First-principles data

## Ra3ScPo2S3 (space group P63/mcm), (11-20) surface
r2SCAN+rVV10 results
surface energy γ: 0.58 J/m²

## (11-26)-oriented LiNbCl₆ surface (space group R-3)
band alignment in G0W0 (on r2SCAN's bands) results
quasiparticle ionisation energy (IE) from G_0W_0: 9.27 eV
G0W0 electron affinity of the most stable surface: 5.34 eV

## AlAsO3 (space group R-3)
HSE06+D3 results
calculated direct band gap: 5.69 eV
density ρ: 4.15 g/cm³
energy above the lowest-energy combination of other phases: 10 meV atom⁻¹

## Zn2(BO3)(OH) (space group P21), (100) surface
r2SCAN+rVV10 results
E_vac − E_VBM: 6.30 eV

## (100)-oriented gamma TiAl surface
GGA-PBE results
workfunction: 4.30 eV

## ZrTeI (space group Pmn2₁)
r2SCAN+rVV10 results
net magnetization: 0.02 μ_B/atom

## BeZnGa₆As₈ (space group F-43m)
r²SCAN results
cell volume per atom: 21.9 Å³ per atom

## K₂Au₂ZrTe₄ (space group C222)
HSE results
calculated electronic band gap: 1.67 eV

## hcp Hf (space group P6₃/mmc)
r²SCAN results
cell volume per atom: 22.4 Å³ per atom
experiment: volume 22.35 Å³/atom (diffraction)

## NaYO₂ (space group R-3m)
HSE results
calculated direct band gap: 6.06 eV

## CaSc3CO3 (space group P4/mmm)
r²SCAN results
net magnetization: 0.00 μ_B/atom

## (21-30)-oriented WC-type ZrS surface (space group P-6m2)
r²SCAN results
surface energy γ: 1.83 J/m²